Computed values

formula, space group, system, functional, remark, result, expt.
In2AsSb, P-4m2, -, PBEsol0, -, theoretical widest gap in the density of states around EF 0.953 eV; theoretical energy gap between occupied and unoccupied states 0.953 eV, "InAs0.50Sb0.50 (alloy, zinc blende, F-43m): band gap 0.11 eV (film, 5 K, magneto-infrared transmission)"
rhombohedral ordered Zn₀.₅Cd₀.₅Ga₀.₅Al₁.₅O₄, R3m, -, HSE06@PBE, -, theoretical widest gap in the density of states around EF 4.557 eV; theoretical energy gap between occupied and unoccupied states 4.557 eV, -
rhombohedral O₆P₂Sn, R3, "Si dopant on a P site (Si_P) (site 1 of 2), 25% Si-doped", PBE+D3(BJ), doubtful, theoretical widest gap in the density of states around EF 1.157 eV, -
ZnSiN2, P3m1, "neutral N vacancy (next to 1 Si), 36-atom cell", HSE06@PBE, -, theoretical widest gap in the density of states around EF 1.193 eV; theoretical energy gap between occupied and unoccupied states 0.790 eV; total magnetic moment per cell 1 μ_B; highest spin moment of any atom 0.142 μ_B, -
trigonal CdO₆Zn₅, P3m1, -, PBE0@PBE, -, theoretical widest gap in the density of states around EF 2.548 eV; theoretical energy gap between occupied and unoccupied states 2.548 eV, -
defect chalcopyrite CdGa2Se4, I-4, "neutral Ga vacancy (site 1 of 2), 35-atom cell", PBE, -, theoretical widest gap in the density of states around EF 0.804 eV; theoretical energy gap between occupied and unoccupied states 0.000 eV, "undoped CdGa2Se4 (defect chalcopyrite, I-4): band gap 2.43 eV (298 K)"
rhombohedral BaO₃Ti, -, "N dopant on an O site (N_O), 16.7% N-doped", r2SCAN, -, theoretical widest gap in the density of states around EF 0.765 eV; theoretical energy gap between occupied and unoccupied states 0.000 eV, "undoped BaO3Ti (perovskite, P4mm): band gap 3.3 eV (approximate)"
BaZrO3, I4/mcm, -, r2SCAN+rVV10, -, theoretical widest gap in the density of states around EF 3.659 eV; theoretical energy gap between occupied and unoccupied states 3.659 eV, "BaZrO3 (cubic perovskite, Pm-3m): band gap 4.8 eV (powder, UV-visible spectroscopy)"
Na6MgO4, P63mc, -, PBE0@PBE, -, theoretical widest gap in the density of states around EF 4.312 eV; theoretical energy gap between occupied and unoccupied states 4.312 eV, -
SnGe3Si2N8, Pm, "neutral N vacancy (site 4 of 8), 28-atom cell", r2SCAN, doubtful, theoretical widest gap in the density of states around EF 1.204 eV, -
orthorhombic AsIn₃P₂, Pmm2, -, HSE06, -, theoretical widest gap in the density of states around EF 1.024 eV; theoretical energy gap between occupied and unoccupied states 1.024 eV, -
trigonal Cd₂HgS₃, P3m1, "neutral S vacancy (V_S) (site 6 of 6), calculated in a cell of 36 atoms", PBE0@PBE, -, theoretical widest gap in the density of states around EF 1.977 eV; theoretical energy gap between occupied and unoccupied states 1.977 eV, -
orthorhombic O₅TiW, Pmc2₁, "Hf dopant on a Ti site (Hf_Ti), 1 in every 4 substituted", LAK, -, theoretical widest gap in the density of states around EF 2.924 eV; theoretical energy gap between occupied and unoccupied states 2.924 eV, -
Mg4ZrTiO8, C2/m, "neutral O interstitial, 28-atom cell", PBE0, -, theoretical widest gap in the density of states around EF 5.257 eV; theoretical energy gap between occupied and unoccupied states 5.257 eV, -
SnP2O7, P-1, "N substituting for O (site 5 of 7), 1 in 28", HSE03, doubtful, theoretical widest gap in the density of states around EF 2.844 eV, -
α-BLiO₂, -, "Cl dopant on an O site (Cl_O) (4-fold site), 1 in every 16 substituted", PBEsol, -, theoretical widest gap in the density of states around EF 2.364 eV; theoretical energy gap between occupied and unoccupied states 1.050 eV, undoped BLiO2 (P21/c): optical gap 7.56 eV (vacuum-UV transmission cutoff)